SiSe2 (P-3m1) | HSE06+D3 | computed minimum direct energy gap: 1.91 eV | computed E_g^SOC: 1.02 eV | theoretical density: 5.11 g/cm^3 | energy relative to competing phases: 53 meV per atom; vs experiment: SiSe2 (Ibam): density 3.65 g/cm³; SiSe2 (phase not stated): band gap 2.4 eV
BN (P6_3/mmc) | HSE06 | computed minimum direct energy gap: 6.11 eV | theoretical density: 1.90 g/cm^3 | energy relative to competing phases: -1208 meV per atom; vs experiment: BN (hexagonal (layered), P63/mmc): smallest direct gap 6.42 eV (film, 300 K, photocurrent excitation spectroscopy); BN (phase not stated): density 2.3 g/cm³ (ceramic, 298 K)
Ba3IrO6 (C2/m) | HSE06 | computed minimum direct energy gap: 2.05 eV
BeS (P6_3mc) | HSE06 | computed minimum direct energy gap: 5.74 eV
SnAu2CdS4 (P-42c) | HSE06 | computed minimum direct energy gap: 2.33 eV
Ti5Cu12O16 (I23) | HSE06 | computed minimum direct energy gap: 3.53 eV | theoretical density: 3.11 g/cm^3 | energy relative to competing phases: 91 meV per atom
Hg5CuCsAs4Se12 (I-4) | HSE06 | computed minimum direct energy gap: 1.92 eV | computed E_g^SOC: 1.91 eV
SnGaInCdP4 (I-4) | HSE06+D3 | computed minimum direct energy gap: 1.62 eV | computed E_g^SOC: 1.60 eV | theoretical density: 4.83 g/cm^3 | energy relative to competing phases: 8 meV per atom
InZn2PS2 (Cmc2_1) | HSE06 | computed minimum direct energy gap: 2.54 eV | computed E_g^SOC: 2.53 eV
Ag2Ni3Mn3FePdP6O24 (C2) | r2SCAN+U | computed minimum direct energy gap: 1.48 eV
CuMgSb (I-4c2) | HSE06 | computed minimum direct energy gap: 0.71 eV
MnGeTe2 (R-3m) | r2SCAN | computed minimum direct energy gap: 0.96 eV
Cs2La2SeO6TeI4 (Pm) | HSE06 | computed minimum direct energy gap: 4.43 eV | computed E_g^SOC: 4.09 eV | theoretical density: 4.22 g/cm^3 | energy relative to competing phases: 19 meV per atom
Sr2Te7O16 (P1) | HSE06 | computed minimum direct energy gap: 3.83 eV | computed E_g^SOC: 3.61 eV
AgDySe2 (I4_1md) | HSE06 (remark: 4f levels left out) | computed minimum direct energy gap: 2.68 eV | computed E_g^SOC: 1.43 eV
Sn3Zn2O8 (C2/m) | HSE06 | computed minimum direct energy gap: 3.25 eV